| formula | symmetry | system | functional | result | observed |
|---|---|---|---|---|---|
| tetragonal cadmium silicon phosphide | I-42d | uniaxial [100] strain of +0.5% | r2SCAN+D3(BJ) | computed smallest direct gap 1.547 eV | unstrained CdSiP2 (chalcopyrite, I-42d): smallest direct gap 2.75 eV (300 K, electroreflectance) |
| ScAlSi2O7 | C2 | - | SG4 | computed smallest direct gap 4.677 eV | - |
| orthorhombic Al3As2Sb | Cmc21 | fixed Ga3As2Sb cell | HSE03 | computed smallest direct gap 1.752 eV | - |
| monoclinic Mg2HfZrN4 | P2/m | - | DSH | computed smallest direct gap 2.280 eV | - |
| tetragonal NaAgGa2S4 | I-42m | - | hybrid DFT (HSE06) | computed smallest direct gap 2.437 eV | - |
| monoclinic NaAgAl2S2Te2 | C2 | - | DFT (r2SCAN) | computed smallest direct gap 2.370 eV | - |
| rhombohedral K4CdN2 | R-3m | - | DD-r2SCANH | computed smallest direct gap 1.875 eV | - |
| tetragonal MgGa2GeN4 | I-42m | - | hybrid DFT (HSE06) | computed smallest direct gap 3.440 eV | - |
| Ag2InGaSe4 | I-4 | - | PBE0 | computed smallest direct gap 1.811 eV | AgGa0.5In0.5Se2 (alloy, I-42d): band gap 1.4 eV (optical transmission edge) |
| rhombohedral potassium azide | R-3m | - | hybrid DFT (HSE06) | computed smallest direct gap 5.658 eV | - |
| Al5P2AsBi2 | C2 | - | DFT (PBEsol) | computed smallest direct gap 1.125 eV | - |
| InGaAlBAs4 | I-4 | on the lattice of InGaAlBP4 | hybrid DFT (HSE06) | computed smallest direct gap 1.456 eV | - |
| Li2O | P42/mnm | +3% biaxial strain in the (001) plane | WC | computed smallest direct gap 3.027 eV | - |
| wurtzite MgSe | P63mc | +2.4% biaxial strain in the (11-20) plane | hybrid DFT (HSE06) | computed smallest direct gap 3.437 eV | unstrained MgSe (zincblende, F-43m): band gap 4.0 eV |
| monoclinic barium bismuthate | C2/m | - | HLE17 | computed smallest direct gap 1.174 eV | - |
| orthorhombic Cu2GeS2Te | Imm2 | uniaxial [010] strain of -1% | hybrid DFT (HSE06) | computed smallest direct gap 1.315 eV; energy relative to the unstrained cell 0.636 meV/atom; uniaxial stress, positive in tension -0.967 GPa | - |
| trigonal Al5BN6 | P31m | uniaxial [0001] strain of +1% | DD-RSH-CAM | computed smallest direct gap 6.718 eV | - |
| double perovskite strontium aluminum tantalate | Fm-3m | uniaxial [001] strain of +2.4% | hybrid DFT (HSE06) | computed smallest direct gap 5.159 eV; energy relative to the unstrained cell 4.802 meV/atom; uniaxial stress, positive in tension 5.230 GPa | - |
| monoclinic AgHg2LuSe2S2 | Cm | - | hybrid DFT (HSE06) | computed smallest direct gap 0.898 eV; hole mass (harmonic mean over directions) 0.874 m_e | - |
| trigonal LiHgBiF6 | P3 | - | DFT (r2SCAN) | computed smallest direct gap 4.352 eV | - |
| rhombohedral magnesium germanium nitride | R3m | +1% strain along the [0001] axis, no transverse cell relaxation | hybrid DFT (HSE06) | computed smallest direct gap 1.480 eV; energy relative to the unstrained cell 1.108 meV/atom; uniaxial stress, positive in tension 3.135 GPa | MgGeN2 (Pna21): band gap 4.28 eV (film, optical transmittance) |
| rhombohedral B2PSb | R3m | +1.5% strain along the [0001] axis, no transverse cell relaxation | CAM-B3LYP | computed smallest direct gap 5.012 eV | - |
| monoclinic K2GeBr4 | C2/m | fixed K2SnBr4 cell | GW (G0W0@PBEsol) | computed smallest direct gap 3.967 eV | - |
| Mg2Zn4Se5Te | P3m1 | - | vdW-DF | computed smallest direct gap 0.778 eV | - |
| monoclinic GeIBr2 | C2/m | P = 2 GPa | RS-DDH | computed smallest direct gap 3.935 eV | - |
| triclinic Ca4AsP11 | P1 | - | GW (G0W0@PBE) | computed smallest direct gap 1.986 eV | - |
| cubic Mg3HgTe4 | P-43m | P = 4 GPa | hybrid DFT (HSE06) | computed smallest direct gap 2.139 eV | - |
| monoclinic Mo2S2SeTe | Cm | -1% biaxial strain parallel to (100) | DFT-LDA | computed smallest direct gap 1.240 eV | - |
| Mg5S2Te3 | I-4m2 | +1.8% shear strain between [110] and [001] | DFT-LDA | computed smallest direct gap 2.340 eV | - |
| monoclinic AlGaTe3 | Cc | -2% biaxial strain parallel to (100) | DFT (r2SCAN) | computed smallest direct gap 1.048 eV | - |
| rhombohedral SZO | R3c | - | DFT-LDA | computed smallest direct gap 3.716 eV | - |
| NaZnAs | P-6m2 | - | mBEEF | computed smallest direct gap 0.691 eV | - |